{"compound": "H interstitial in amorphous In-Ga-Zn-O (In:Ga:Zn = 2:1:2)", "system": "mean over 4 sites with 2 In around the site, Fermi level at the conduction band minimum, against ½H2", "method": "hybrid DFT (HSE06)", "remark": "a learned potential made the glass; not checked against measurements", "formation energy E_f of the -1 charge state (-1 state restricted to the hydride) [eV]": 1.04}
{"compound": "pristine W(110)", "system": "reaction MoO2Cl2 → MoO2Cl* + Cl* at a full inhibitor layer of (dimethylamino)trimethylsilane (bound by SiMe3(NMe2) → SiC5H14N* + ½ H2; 2.0 per nm²), A = 1.48 nm² per cell", "method": "rev-vdW-DF2//r²SCAN+rVV10", "remark": "not checked against measurements", "ΔE‡ relative to the separated reactants [eV]": -3.65, "adsorbed-product state energy with respect to the isolated reactants [eV]": -3.82}
{"compound": "a-InGaZnO4 at a low density of 5.53 g/cm³", "system": "O atom (bonded to 1 In, 1 Ga and 2 Zn at 1.88 to 2.21 Å), quenched sample no. 5, free of defects", "method": "LAK on r²SCAN geometries", "remark": "such values missed their lab check; a learned potential made the glass", "¹⁷O quadrupolar coupling constant C_Q [MHz]": -1.60}
{"compound": "Sn on In's site with added H near the interface of amorphous HfO2 on amorphous In2O3", "system": "0.3 Å into the amorphous In2O3 from interface 1", "method": "hybrid DFT (HSE06)", "remark": "one site in one model; its depth differs with its charge; not checked against measurements", "binding energy (positive if bound) relative to interstitial H 4.9 Å into the amorphous In2O3, Fermi level at the VBM of amorphous In2O3 [eV]": -0.47, "E_bind (> 0 if bound) relative to interstitial H 4.9 Å into amorphous In2O3, EF at mid-gap (a-In2O3) [eV]": -0.47, "binding energy (positive if bound) relative to interstitial H 4.9 Å into the amorphous In2O3, Fermi level at the CBM of amorphous In2O3 [eV]": -0.47}
{"compound": "MoOCl4 adsorbed on Ru(0001)-(2×2)-O with 0.25 ML O in hcp hollows", "system": "intact molecule, surface coverage 0.99 nm^-2", "method": "rev-vdW-DF2", "remark": "not checked against measurements; at best metastable, as a reacted form is lower in r2SCAN+rVV10", "energy of adsorption, negative when adsorption is favorable [eV]": -3.04}
{"compound": "Al-doped polar orthorhombic HfO2 (Pca2₁) with Al on 12.5% of cation sites, compensating vacancies on 3.12% of O sites, and the dopants filling adjacent cation planes normal to b in turn", "system": "zero external stress, Hf28Al4O62 periodic cell, one domain, index 1 for the long axis and 3 for the polar axis, pointing along P relative to fluorite", "method": "DFT (LDA)", "remark": "not checked against measurements", "second-order elastic constant C44 [GPa]": 91, "second-order elastic constant C55 [GPa]": 83, "second-order elastic constant C66 [GPa]": 124}
{"compound": "LaRu2As2", "space_group": "I4/mmm", "method": "DFT (r2SCAN)", "a-axis length [Å]": 4.174, "c lattice constant [Å]": 10.962, "experiment": "a = 4.182, c = 10.59 Å (295 K, powder X-ray diffraction)"}
{"compound": "gaseous ZrF3(OH)⁻", "system": "doublet, anion of: trifluoro(hydroxo)zirconium", "method": "ωB97X-D3(BJ)", "Zr–F interatomic distance (central atom to ligand) [Å]": 1.995, "distance between Zr and O [Å]": 2.009, "F-Zr-F bond angle (min.) [degrees]": 93, "∠(F–Zr–F)_max [degrees]": 140, "min ∠F-Zr-O [degrees]": 97, "largest angle subtended at Zr by F and O [degrees]": 148}
{"compound": "stepped H-covered Si(001)-(2×1) with SB steps of the rebonded type", "system": "reaction Ge2H6(g) + H* → GeH3* + GeH4(g) (exchange with a surface group; the molecule's Ge atom gives one of its own H atoms to the leaving group, and takes the surface's) at a surface Si atom that is rebonded to a step, A = 4.73 nm² per surface cell", "method": "r²SCAN+rVV10", "remark": "not checked against measurements; the saddle covers only part of the step", "ΔE‡ (from the adsorbed state) [eV]": 1.54, "ΔETS with reactants at infinite separation as reference [eV]": 1.18, "Eb,rev referenced to the adsorbed products [eV]": 1.54, "effective energy barrier including the desorption step (largest climb from any state to any later state) [eV]": 1.54}
{"compound": "Ta(CH3O)3(NH) adsorbate on an ε-TaN(10-11) slab with N termination", "method": "rev-vdW-DF2", "minimum bond length from adsorbed-species tantalum to surface nitrogen [Å]": 2.14, "shortest bond between an Ta atom of the adsorbate and an Ta atom of the surface [Å]": 2.86, "minimum bond length from adsorbed-species oxygen to surface tantalum [Å]": 2.07, "minimum bond length from adsorbed-species nitrogen to surface tantalum [Å]": 2.15, "longest tantalum-oxygen bond length in the adsorbate [Å]": 2.13, "longest carbon-oxygen bond length in the adsorbate [Å]": 1.44}
{"compound": "bare Cu(111)", "system": "ordered monolayer of the phosphonic acid C6H2F5O3P (R-PO(OH)2 → RPO3H* + ½ H2, R = pentafluorophenyl), 2.6 molecules per nm², 1 per cell", "method": "r²SCAN+rVV10 on rev-vdW-DF2 geometries", "remark": "not checked against measurements", "reaction energy per molecule relative to the uncoated surface and gas-phase molecules (negative = favorable) [eV]": -1.61, "bare-substrate work function [eV]": 4.97}
{"compound": "β-Si3N4", "space_group": "P6_3/m", "system": "P_Si, charge 0, spin 1/2, about C1 symmetry, nucleus: N with 1 P at 1.67 Å and 2 Si at 1.74 to 1.76 Å, 1.67 Å from the atom with the most spin", "method": "hybrid DFT (HSE06)", "remark": "this charge is never the stable one", "principal component of A(¹⁴N) with the smallest absolute value [MHz]": 60.9, "¹⁴N principal hyperfine coupling constant (middle by magnitude) [MHz]": 61.4, "largest-magnitude principal value of the ¹⁴N hyperfine tensor [MHz]": 71.2, "core spin-polarisation contribution to the ¹⁴N Fermi contact term [MHz]": -1.75}
{"compound": "amorphous In-Ga mixed oxide with a molar In-to-Ga ratio of 1:2", "system": "O atom (of a hydroxyl; neighbours In at 2.16 Å (which has 6 O), In at 2.20 Å (5 O), Ga at 2.26 Å (6 O); H at 0.989 Å; 0.99 Å from the defect) at interstitial H (charge +1; as a hydroxyl; nearest metals Ga at 2.3 Å, In at 2.5 Å, In at 2.5 Å, Ga at 2.7 Å and Ga at 2.9 Å)", "method": "LAK on r²SCAN geometries", "remark": "such values missed their lab check; a learned potential made the glass", "¹⁷O quadrupolar coupling constant C_Q [MHz]": -5.53, "quadrupolar asymmetry": 0.71}
{"compound": "HfF4(100) facet", "system": "reaction Hf(CH3)2* + F* + CH4(g) → Hf(CH3)3* + HF(g) at a top Hf atom (originally bonded to 6 F), surface area of 1.52 nm² per cell", "method": "HSE06-D3(BJ)//r²SCAN+rVV10", "remark": "not checked against measurements", "reaction energy of the ligand's uptake [eV]": 2.98}
{"compound": "the gas-phase dissociation NbOF3⁺ → NbF3 + O⁺", "method": "ωB97M-V//ωB97X-D3(BJ)", "remark": "not checked against measurements; a ground state's spin is unsure", "0 K dissociation energy [eV]": 9.25}
{"compound": "wurtzite AlN", "space_group": "P6_3mc", "system": "Zr_Al", "method": "r²SCAN with HSE06 band edges", "remark": "this method missed its lab check on levels", "0–0 transition energy for hole capture starting from charge state 0 [eV]": 4.71, "Franck–Condon relaxation energy on hole trapping by the 0 charge state [eV]": 0.83, "avg. phonon energy (h⁺ capture at q = 0) [meV]": 80, "lower limit on the Huang–Rhys factor for hole capture by a center of charge 0": 10.4, "classical energy barrier for hole capture by multiphonon emission at charge 0 [eV]": 4.52, "PL band width W(300 K) for hole capture by the 0 state [eV]": 0.63}
{"compound": "O-covered Mo(110) (0.50 ML, threefold sites, 2×1)", "system": "C atom (in CH3O; bonded to 3 H and O) of reacted SiMe3(OMe) (split into C3H9Si (on O) and CH3O (on Mo)), adsorption density 0.89 nm⁻²", "method": "r²SCAN on r²SCAN+rVV10 geometries", "remark": "other products may be lower", "Bader effective charge of carbon in the ground state [e]": 0.44, "Q_Bader of C (final state, incl. core-hole charge) [e]": -0.65, "change in adsorbate Bader electron population from the ground state to the core-hole state (overestimates electron transfer)": 0.43}
{"compound": "wurtzite CdS", "space_group": "P6_3mc", "system": "La_Cd", "method": "hybrid DFT (HSE06)", "remark": "this method missed its lab check", "most positive stable charge [e]": 1, "lowest value of q among the stable charge states [e]": 0.00}
{"compound": "amorphous In-Zn mixed oxide with a molar In-to-Zn ratio of 1:1", "system": "O atom (bonded to 2 In and 2 Zn; 3.41 Å from the defect) at an O vacancy (charge +2; the missing O was bonded to 1 In and 3 Zn; nearest metals Zn at 2.0 Å, Zn at 2.2 Å, Zn at 2.5 Å, In at 2.6 Å and Zn at 3.4 Å)", "method": "HSE06 on r²SCAN geometries", "remark": "such values missed their lab check; a learned potential made the glass", "¹⁷O quadrupolar coupling constant C_Q [MHz]": 2.61}
{"compound": "methylated a-SiO2 representing SiOCH, with surface densities of 2.8 nm⁻² for Si-CH3 and 1.4 nm⁻² for OH", "system": "reaction O-H* + Ru(acac)2(CO)2 → O-Ru(acac)(CO)2* + Hacac (Ru(acac)2(CO)2 = bis(acetylacetonato)dicarbonylruthenium) at a full inhibitor layer of bis(dimethylamino)dimethylsilane (bound by SiMe2(NMe2)2 + H* → SiC4H12N* + C2H7N; 0.7 per nm²), A = 1.45 nm² per cell", "method": "optB88-vdW//r²SCAN+rVV10", "remark": "not checked against measurements; one patch of a glass that a learned potential made; the slab may have a lower form", "adsorbed-product state energy with respect to the isolated reactants [eV]": -0.04, "reaction energy from the separated reactants to the separated products [eV]": 1.36}
{"compound": "HfO2(-111) (monoclinic, hydroxylated, 2.3 terminal OH nm⁻² + 2.3 bridging OH nm⁻²)", "system": "C atom (bonded to H and 2 C) of intact adsorbed acetylacetone (enol), adsorption density 0.76 nm⁻²", "method": "r²SCAN ΔSCF on r²SCAN+rVV10 geometries", "remark": "its lab check passed, but had no case like this; at best metastable, as a reacted form is lower; a bond of the surface opens", "C 1s XPS binding energy referred to the vacuum level of the surface before adsorption and calibrated to a single measured peak [eV]": 288.81}
{"compound": "freestanding (111)-oriented Hf0.5Zr0.5O2 thin film 5 cation layers thick, cut from the ferroelectric orthorhombic Pca2_1 phase", "system": "polarized along c, alternating planes of hafnium and zirconium, 1 oxygen per 45 Å² of each face exchanged for 2 chlorine apiece", "method": "r²SCAN+rVV10", "remark": "not checked against measurements; it may have no barrier to the lower form; only metastable; the k-mesh can miss a band edge", "ionization potential of the positively poled surface [eV]": 5.72, "ionisation energy at the polarisation's negative face [eV]": 7.93, "E_vac − E_CBM at the positive polar face [eV]": 3.14, "E_vac − E_CBM at the negative polar face [eV]": 5.35, "computed bandgap energy (counting any surface states) [eV]": 2.58}
{"compound": "amorphous indium gallium zinc oxide with an atomic ratio of In:Ga:Zn = 4:2:3", "system": "H atom (of a hydroxyl; nearest O at 0.970 and 1.98 Å; its O has Zn at 1.96 Å (which has 3 O), In at 2.08 Å (6 O)) at an O vacancy holding two H (charge +2; as one H on metal and a hydroxyl; the missing O was bonded to 3 In and 1 Zn; nearest metals In at 2.0 Å, Zn at 2.1 Å, In at 2.3 Å, In at 2.7 Å and Ga at 3.1 Å)", "method": "HSE06 on r²SCAN geometries", "remark": "such values missed their lab check, which had only other elements; a learned potential made the glass", "C_Q (e²qQ/h) of ²H [MHz]": 0.281, "quadrupolar asymmetry": 0.08}
{"compound": "hcp Co", "system": "nearest-neighbor V_Co–Mn_Co pair, lowest-energy state along the hop path", "method": "DFT-PBEsol", "remark": "a rival form or path lies close; a doubtful electronic state; the same calculation in RPBE missed its lab check", "lowest principal value of the force dipole tensor (positive when it dilates the crystal) [eV]": -6.9, "intermediate principal elastic dipole component (sign convention: positive = expansive) [eV]": -6.1, "largest eigenvalue of the defect force-dipole tensor (positive when the defect expands the lattice) [eV]": -5.4}